crystal	space group	case	theory	remark	V/N [Å3/atom]	expt.
WGe2	I4/mmm	+2.4% biaxial strain in the (110) plane	optB88-vdW	-	16.6	-
PbSbSe2I	C2/m	-	r²SCAN	-	33.3	-
CaRhFeGe2	I-4m2	-	r²SCAN	doubtful	17.6	-
wurtzite ZnTe	P63mc	+1.5% biaxial strain in the (11-20) plane	PBEsol+D3	-	28.6	unstrained ZnTe (P63mc): volume 27.59 Å³/atom (diffraction)
As4Te5	P2_1/m	under 1 GPa pressure	r2SCAN+D3(BJ)	-	31.1	-
ScPt2Cd	P4/mmm	-	vdW-DF-cx	-	17.1	-
ZrPt2S6	C2/m	-0.5% uniaxial strain along [010]	r2SCAN+D3(BJ)	-	20.0	-
cesium mercury thallium chloride CsHgTlCl6	P312	uniaxial [11-20] strain of +3%	HSE06	-	35.8	-